Calculated properties

lithium gallium aluminum oxide (Li₂GaAlO₄) (C2/m, No. 12), (010)-plane biaxial strain: -3%
functional: PBEsol
remark: doubtful
harmonic average of the effective mass of holes over crystal directions: 1.532 mₑ

germanium dioxide (Pccn, No. 56), (001)-plane biaxial strain: +4.5%
functional: rigid-ion Morse (force field)
strain-induced change in total energy: 30.13 meV atom⁻¹
average of the two in-plane principal stresses (tension taken as positive): 6.985 GPa

PdFe₂ intermetallic (C2/m, No. 12)
functional: PET-OMat-S (machine-learned potential)
remark: not the ground state; doubtful: it relaxed to a cell whose proportions differ from the given one's by over 8%
shear modulus (VRH average): 20.27 GPa
Hill-averaged Young's modulus: 58.21 GPa
highest zone-center phonon frequency of the computed cell: 266.1 cm^-1
Hill-averaged Poisson ratio: 0.436
polycrystalline P-wave velocity: 4.418 km/s
isotropic aggregate VS: 1.490 km/s

baddeleyite-type TaNO
functional: PBEsol
unit-cell edge length a: 4.957 Å
length of lattice vector b: 5.028 Å
lattice parameter c: 5.178 Å
calculated density: 11.02 g/cm³
average nearest-neighbor distance ⟨dNN⟩: 2.023 Å
cell angle beta (conventional cell): 99.82 deg
experiment: a = 4.967, b = 5.035, c = 5.183 Å (baddeleyite (monoclinic), 300 K, powder XRD, on the paper's own axes)